Task: estimate the revPBE result for Y2AuAgSb4 (P-4m2).
Answer: atomic volume 25 A^3/atom

Q: What does PBE+D3(BJ) give for SnPtTe4 (P2/m, #10)?
A: The atomic volume is 27 A^3/atom.

Q: What does DFT (PBE) give for Fe4Ni (C2/m, #12)?
A: The atomic volume is 12 A^3/atom.

Task: estimate the PET-OMAD-S (machine-learned potential) result for CaSrZr2O6 (P4/mmm, #123) (at 15 GPa).
Answer: atomic volume 13 A^3/atom

Task: estimate the DFT (PBEsol) result for La3Mg (Pm-3m, #221).
Answer: atomic volume 32 A^3/atom

Q: What does PET-OMat-S (machine-learned potential) give for Ga3Al2InSb6 (Cm) (-0.8% uniaxial strain along [100])?
A: The atomic volume is 25 A^3/atom.

Q: What does SevenNet-0 (machine-learned potential) give for Ni4MnGe3 (I4/mmm, #139)?
A: The atomic volume is 12 A^3/atom.

Measurements on AlTaO4 (C2/m) find a volume of 11.73 Å³/atom (diffraction).
Q: What does DFT (PBEsol) give for AlTaO4 (P-42_1m, #113)?
A: The atomic volume is 11 A^3/atom.

Task: estimate the DFT-LDA result for antiperovskite Cr3GaN (Pm-3m, #221).
Answer: atomic volume 11 A^3/atom

Q: What does DFT (PBE) give for pyrochlore Y2Hf2O7 (Fd-3m) (+2% uniaxial strain along [001])?
A: The atomic volume is 13 A^3/atom.

Q: What does PET-OMat-S (machine-learned potential) give for RuNiSi4 (R-3m, #166) (at 1.5 GPa)?
A: The atomic volume is 14 A^3/atom.

Task: estimate the PBEsol+D3(BJ) result for CdZnAsCl (R3m, #160).
Answer: atomic volume 26 A^3/atom

Q: What does DFT (PBEsol) give for Ga2AlSb3 (I-4m2, #119) (-3% biaxial strain parallel to (001))?
A: The atomic volume is 28 A^3/atom.

Q: What does PET-OMAD-S (machine-learned potential) give for Ag6ZnSn (Pmm2) (+1.2% biaxial strain in the (100) plane)?
A: The atomic volume is 17 A^3/atom.

Task: estimate the PET-OMAD-S (machine-learned potential) result for Al2NP (R3m, #160).
Answer: atomic volume 15 A^3/atom

Q: What does GFN1-xTB (tight binding) give for NbMo3S6Se2 (Pm, #6) (remark: doubtful: it relaxed to a cell whose proportions differ from the given one's by over 8%)?
A: The atomic volume is 18 A^3/atom.

Q: What does DFT (PBEsol) give for Al4AsP3 (P-43m, #215)?
A: The atomic volume is 21 A^3/atom.

Task: estimate the DFT (PBE) result for Nb2ZrTi2N5 (Cm, #8).
Answer: atomic volume 11 A^3/atom

Q: What does MACE-MPA-0 (machine-learned potential) give for Li7NbO6 (R3)?
A: The atomic volume is 10 A^3/atom.

In experiments on unstrained PtSi (Pnma), the volume is 14.79 Å³/atom (diffraction).
Q: What does DFT (PBEsol) give for orthorhombic PtSi (Pnma, #62) (uniaxial strain ∥ [100]: +1%)?
A: The atomic volume is 15 A^3/atom.

Q: What does PBE+D3 give for Cd3HgSe2Te2 (Pmm2) (-1% biaxial strain in the (001) plane)?
A: The atomic volume is 32 A^3/atom.

Task: estimate the PET-OMat-S (machine-learned potential) result for GeSi2 (Imma, #74) (at 6 GPa).
Answer: atomic volume 20 A^3/atom

Q: What does SevenNet-l3i5 (machine-learned potential) give for Sc2AlBN4 (Pm, #6)?
A: The atomic volume is 10 A^3/atom.

Task: estimate the MEAM (force field) result for NiCu2 (I4/mmm, #139) (+1.6% biaxial strain parallel to (001)).
Answer: atomic volume 12 A^3/atom